First-principles data

According to rev-vdW-DF2, alpha-PbO (space group P4/nmm) has a V/N of 20.5 Å^3/atom. As measured, PbO (P4/nmm) has a volume of 19.88 Å³/atom (300 K, diffraction). According to SCAN, a nanosheet of 2H-tungsten ditelluride (space group P6₃/mmc, hexagonal) (2L) (remark: doubtful) has a m_e* of 0.44 m0. At the PBEsol level, trigonal NiZnSn₂ (10-10) (space group P-3m1, trigonal) (t_film = 3.6 Å) shows a γ_surf of 0.89 J/m^2. At the PBE level, SrSn2Pb (space group P4/mmm) shows a V/N of 30.2 Å^3/atom. At the PW91 level, tetragonal Hf₂CN (space group P4/mmm, tetragonal) shows a density of states N(E) averaged over approximately E_F ± 0.4 eV of 0.219 states/eV per atom. At the r2SCAN+rVV10 level, N substituting for O in Mg2ZrO4 (space group I-42d) (12.5% N) shows a total spin moment m_s of the cell of 1 μB and a largest single-site spin moment (m_max) of 0.556 μB. At the LDA level, rhombohedral ordered Sc₀.₅Al₀.₅N (11-20) (space group R3m, rhombohedral) (t_film = 4.8 Å) shows a mean nearest-neighbor separation of 1.881 angstrom, a slab thickness between the outermost nuclei of 3.380 angstrom and a min. internuclear distance of 1.801 angstrom. At the LDA level, monoclinic ScInAl₂N₄ (space group P2/m, monoclinic) (remark: doubtful) shows a hole effective mass m_h* harmonically averaged over directions of 0.539 m0. According to PBE, tetragonal MoNi (110) (space group P4/mmm, tetragonal) (t_film = 11.1 Å) (remark: doubtful: it includes the strain energy of another functional's geometry) has a γ_surf of 2.47 J/m^2. At the vdW-DF2 level, the (10-10) surface of wurtzite GaN (space group P63mc) (5.5 Å film) shows an EA of 4.07 eV. When the (10-10) surface of GaN (P63mc) is measured, the electron affinity is 4.06 eV ((10-10) face, scanning tunnelling spectroscopy in vacuum). According to PBE+D3(BJ), a Cl dopant on a Se site (Cl(Se)) (site 1 of 4) in monoclinic silicon diselenide (space group P2₁/c, monoclinic) (Cl doping level: 3.12%) has a total spin moment m_s of the cell of 1.001 μB and a largest single-site spin moment (m_max) of 0.227 μB. According to LDA, the (110) surface of Cu (space group Fm-3m) (8.7 Å film) has a density of states N(E) averaged over approximately E_F ± 0.2 eV of 0.278 states/eV per atom. At the r2SCAN level, anatase-type zirconia shows a shear modulus (VRH average) of 40.26 GPa, a Hill Young's modulus E_H of 112.7 GPa, a stiffness matrix element C11 of 335.4 GPa, a stiffness matrix element C12 of 109.2 GPa, a stiffness matrix element C13 of 143.5 GPa and a stiffness matrix element C33 of 226.3 GPa. When ZrO2 (baddeleyite, P21/c) is measured, the shear modulus is 97 GPa. When ZrO2 (phase not stated) is measured, the Young's modulus is 210 GPa (ceramic, sintered). At the PBEsol+D3(BJ) level, a nanosheet of hexagonal SnSSe (space group P6₃mc, hexagonal) (1-layer) (remark: doubtful) shows an ionization potential of 6.24 eV. According to PBE, chalcopyrite copper indium telluride (110) (t_film = 6.7 Å) has an ionization potential of 4.84 eV. At the LDA level, monoclinic PdNiSi₂ (space group P2₁/m, monoclinic) (remark: without LO-TO splitting) shows a highest-frequency Γ mode without LO–TO splitting of 403 cm-1. According to PET-OMAD-S (machine-learned potential), orthorhombic CuBiTeSe (010) (space group Pmc2₁, orthorhombic) (t_film = 4.4 Å) has a γ_surf of 0.21 J/m^2. According to PBE, trigonal TiCrSe₂ (10-10) (space group P-3m1, trigonal) (t_film = 12.7 Å) has a net magnetization of 0.99 Bohr magnetons per atom. According to r2SCAN+SOC, orthorhombic LaAg₂ (110) (space group Imma, orthorhombic) (t_film = 6.0 Å) has a work function of 3.29 eV. At the RPBE level, a neutral Ge-on-Si antisite (Ge(Si)) (site 2 of 2) in trigonal ordered Ge₀.₇₅Si₀.₂₅ (space group P3m1, trigonal) (simulation box of 32 atoms) shows a calculated largest energy gap near the Fermi level of 0.243 eV and a calculated energy of the lowest unoccupied state relative to the highest occupied state of 0.243 eV. At the r2SCAN level, rhombohedral TiCrC₂ (11-20) (space group R-3m, rhombohedral) (t_film = 5.9 Å) shows a mean nearest-neighbor separation of 1.928 angstrom, a slab thickness between the outermost nuclei of 4.481 angstrom and a min. internuclear distance of 1.833 angstrom. At the rigid-ion Morse (force field) level, trigonal Ba₂SrZrTi₂O₉ (space group P-3m1, trigonal) shows a stiffness matrix element C44 of 80.36 GPa, a highest Γ-point phonon frequency of the simulation cell of 839.5 cm-1, a VRH Poisson's ratio of 0.273, a polycrystalline longitudinal elastic wave velocity v_l of 7.026 km s⁻¹, a transverse sound velocity v_t of the polycrystalline aggregate of 3.928 km s⁻¹ and a Debye temperature derived from elastic moduli of 550.8 K. At the PBEsol+D3(BJ) level, a nanosheet of 4H-tin disulfide (4L) (remark: doubtful) shows an ionization potential of 6.59 eV. Experimentally, SnS2 (P-3m1) has an ionisation energy of 6.44 eV (single crystal, 300 K, slight surface contamination, possible band bending, XPS). According to AM05, InVO4 (space group Cmcm) (remark: doubtful: it includes the strain energy of another functional's geometry) has an E_form of -2.03 eV atom⁻¹. At the HSE03 level, orthorhombic In₂GaSb₃ (010) (space group Imm2, orthorhombic) (t_film = 20.3 Å) shows an ionization potential of 4.68 eV. According to PET-OMat-S (machine-learned potential), MgZn5S6 (space group P31m) has a ΔH_mix relative to ZnS (P63mc) and MgS (P63mc) of 5.472 meV/atom. According to PET-MAD-S 1.6 (machine-learned potential), monoclinic Sn₄S₅Se₂Te (space group Cm, monoclinic) has an E_form of -0.42 eV atom⁻¹. At the r2SCAN level, the (100) surface of NaMgF3 (space group Pnma) (8.2 Å film) shows a calculated E_gap of 6.75 eV. At the LDA level, substitutional In (In(Ni)) in nickel (In doping level: 12.5%) shows a lattice parameter along the a axis of 3.534 angstrom, a doped-site bond distance d_avg, averaged over the 12 nearest neighbours of 2.499 angstrom and a relative change in volume per atom of 9.999 %. According to HSE06@PBE, rhombohedral lutetium sulfide (space group R-3c, rhombohedral) has a calculated E_gap of 3.56 eV. Measurements on Lu2S3 (R-3c) find a band gap of 3.44 eV (295 K, optical absorption edge). According to LDA, trigonal Ga₂AlAs₃ (11-20) (space group P3m1, trigonal) (t_film = 6.0 Å) (remark: doubtful: it includes the strain energy of another functional's geometry) has a γ_surf of 0.89 J/m^2. According to PBE, orthorhombic ordered Ge₀.₃Si₀.₇ (space group Imm2, orthorhombic) has an incompressibility of 80 GPa.